Calculated properties

| Formula | Symmetry | System | expt. | Theory | Remark | Result |
|---|---|---|---|---|---|---|
| In3GaSbAs3 | Pmm2 | +2% biaxial strain in the (001) plane | - | PET-OMat-S+D3(BJ) (machine-learned potential) | - | total energy per atom referenced to zero strain 4.636 meV atom⁻¹; average in-plane stress (tensile positive) 1.283 GPa |
| orthorhombic tridymite (SiO$_{2}$) | C222$_{1}$, #20 | +1% biaxial strain in the (001) plane | unstrained SiO2 (C2221): volume = 15.08 Å³/atom (diffraction) | PBE+D3(BJ) | - | volume 14 Å³ per atom |
| trigonal Cd$_{7}$HgSe$_{8}$ | P3m1, #156 | - | - | PET-OMat-S (machine-learned potential) | - | E$_{f}$ -0.6 eV per atom |
| rhombohedral TiMo | R$\bar{3}$m, #166 | - | - | SevenNet-0 (machine-learned potential) | doubtful: it relaxed to a cell whose proportions differ from the given one's by over 8% | E$_{f}$ -0.2 eV per atom |
| wurtzite AlAs | P63mc | +3% biaxial strain in the (0001) plane, other dimensions held | unstrained AlAs (zincblende, F-43m): smallest direct gap = 3.14 eV (300 K, transmission) | PBE0@PBE | - | theoretical direct gap E$_{g}$,dir 2.590 eV |
| rhombohedral CoSnS$_{3}$ | R3c, #161 | spins ferromagnetic | - | rSCAN | doubtful | N(E) within ~0.2 eV of E$_{F}$ 0.159 states/eV per atom; spin polarization near E$_{F}$ 99.85 % |
| cubic GeCo | Pm$\bar{3}$m, #221 | spins ferromagnetic | - | GGA-PBE | - | maximum site-projected spin moment 0.863 μ_B |
| Re2CoSi | F-43m | on the lattice of Mn2CoSi | - | PET-OMat-S (machine-learned potential) | - | elastic stiffness c11 554.5 GPa; elastic stiffness c12 628.9 GPa; elastic stiffness c44 140.7 GPa |
| dolomite CaMgC$_{2}$O$_{6}$ | - | -3.6% biaxial strain in the (0001) plane, other dimensions held | unstrained CaMgC2O6 (R-3): highest zone-centre phonon = 1441 cm⁻¹ (295 K, Raman) | GGA-PBEsol | without LO-TO splitting | highest Γ-point phonon frequency 1490 1/cm |
| orthorhombic HfTiV$_{2}$O$_{8}$ | C222, #21 | -1.5% biaxial strain in the (010) plane, other dimensions held | - | CHGNet 0.3.0 (machine-learned potential) | - | total energy per atom referenced to zero strain 7.940 meV atom⁻¹; average in-plane stress (tensile positive) -7.432 GPa |
| double perovskite Cs$_{2}$KBiCl$_{6}$ | - | - | - | PET-OMat-S (machine-learned potential) | - | volume 38 Å³ per atom |
| tetragonal Mn$_{2}$SeTe | P$\bar{4}$m2, #115 | - | - | DFT-LDA | not the ground state | total magnetic moment per atom 2.4 Bohr magnetons per atom |